First-principles data

Task: estimate the DFT (PBE) result for O8RuTiW2 (P2/m) (+3% biaxial strain parallel to (001), zero out-of-plane strain).
Answer: average DOS within approximately ±0.4 eV of the Fermi level 0.491 states/eV per atom, strain energy per atom 26.04 meV/atom and avg. in-plane stress (+ = tension) 12.14 GPa

Task: estimate the rev-vdW-DF2 result for MoSeTe (P-6m2) (under biaxial strain of +2.4% in the (0001) plane).
Answer: relative change in the (0001) interplanar spacing -1.196 %

Q: What does PET-OMat-S (machine-learned potential) give for Ge2Bi2Te5 (Cm)?
A: The formation energy from the elements is -0.11 eV per atom.
In the lab, Ge2Bi2Te5 (P-3m1) shows a formation enthalpy of -210 kJ/mol, or -0.2418 eV/atom (powder, 298 K, EMF of concentration cells).

Task: estimate the DFT (PBE) result for Hf2O8PbSi (I-4m2).
Answer: me* 0.59 m_0